Calculated properties

Calculations on MgAu5Al (P4/mmm, tetragonal) with OFR2 yield an E_form of -0.36 eV per atom.
Calculations on RuCoGa2 (C2/m) with SevenNet-l3i5 (machine-learned potential) yield a Γ-point frequency of the computational cell's topmost phonon branch of 263.1 cm-1.
Calculations on Sn2Si2CGe3 (Amm2, orthorhombic) (ε_[001] = -1.5%, uniaxial) with hybrid DFT (HSE06) (remark: without LO-TO splitting) yield a maximum zone-center phonon frequency (no LO-TO splitting) of 549 cm-1.
Calculations on AlB3N4 (Cm, monoclinic) (ε_[100] = +0.8%, uniaxial) with GFN1-xTB (tight binding) (remark: doubtful: it relaxed to a cell whose proportions differ from the given one's by over 8%) yield a volume of 9.5 Å3/atom.
With PET-OMAD-S (machine-learned potential), we obtain for WNb2Mo3 (P4/mmm) a bulk modulus B of 226 GPa.
With DFT (r2SCAN), we obtain for BaInGeH (P3m1) (on the lattice of SrInGeH) a theoretical minimum direct band gap of 0.963 eV.
Calculations on B19 VPt (Pmma, orthorhombic) (ε = +1.6% along [010], all other strain components zero) with MGGAC yield a theoretical E_gap of 0.00 eV.
Calculations on ZrAgCu (I4mm, tetragonal) with BEEF-vdW yield a lowest zone-center optical phonon frequency (negative if imaginary) of 139.4 cm-1.
Calculations on KRb2Nb3O9 (P3m1, trigonal) with DFT (r2SCAN) yield an isotropic average of the lattice thermal conductivity tensor at 300 K of 6.680 W/(m K), a lattice thermal conductivity perpendicular to the c axis at 300 K of 7.015 W/(m K), a κ_ph ∥ c at 300 K of 6.008 W/(m K) and an average lattice thermal conductivity of the isotopically pure crystal at 300 K of 6.709 W/(m K).
With PET-OMAD-S (machine-learned potential), we obtain for AuPdSn (F-43m, cubic) an E_form of -0.13 eV per atom.
Calculations on Pd2InSn (P4/mmm, tetragonal) (at the lattice parameters of Pd2InAl) with vdW-DF-cx (remark: doubtful) yield a ⟨v_F⟩ of 8.280 10⁵ m/s.
With MGGAC, we obtain for SnGeMnTe4 (Cm, monoclinic) a DOS near E_F (about ±0.4 eV) of 0.316 states/eV per atom, a spin polarisation of the electronic states near the Fermi level of 11.07 % and a maximum spin magnetic moment on a single atom of 4.227 μB.
Calculations on YSeH (P63/mmc, hexagonal) with optPBE-vdW yield a volume of 17.0 Å3/atom.
With DFT (LDA), we obtain for NiAs-type palladium monotelluride (biaxial ε_∥ = -1.2%, (10-10) plane) a volume of 20.5 Å3/atom. Experiment gives unstrained PdTe (P63/mmc) a volume of 21.17 Å³/atom (diffraction).
Calculations on luzonite-type InGa3N4 with CAM-B3LYP yield a theoretical E_gap of 5.04 eV. In experiments on InGa3N4 (alloy, P63mc), the band gap is 2.55 eV (film, 105 nm, 295 K, optical transmission).
With WC, we obtain for B2NP (P3m1, trigonal) (biaxial ε_∥ = -1.5%, (11-20) plane) an E_strain of 7.655 meV/atom and a mean in-plane normal stress in the tension-positive convention of -9.516 GPa.
Calculations on NbW2B6 (R-3m, rhombohedral) with DFT (LDA) (remark: doubtful: it includes the strain energy of another functional's geometry) yield an excess enthalpy over a mechanical mixture of P6/mmm NbB2 and P6/mmm WB2 of -18.26 meV/atom.
With DFT (PBEsol), we obtain for NaCa2PO (P4/mmm) an effective mass of electrons of 0.24 m₀.
Calculations on Rb2PdF3Br (Amm2) with SevenNet-0 (machine-learned potential) yield a lowest zone-center optical phonon frequency (negative if imaginary) of 38.79 cm-1.
With DFT (LDA), we obtain for MgCuVO4 (Cmcm, orthorhombic) a mean high-frequency relative permittivity of 5.839 and a n_∞ (orientational average) of 2.416.
With DFT (LDA), we obtain for Ti2GeSSe5 (P3m1, trigonal) a DOS near E_F (about ±0.2 eV) of 0.267 states/eV per atom.
With DFT (r2SCAN), we obtain for Hf2WN (Immm, orthorhombic) a volume of 16.0 Å3/atom.
With GAM, we obtain for Cd7S5Se2 (R3m) an effective mass of electrons of 0.14 m₀.
Calculations on TiNiPd2 (P4/mmm) (at 3 GPa) with EAM (force field) (remark: without LO-TO splitting) yield a maximum zone-center phonon frequency (no LO-TO splitting) of 289 cm-1.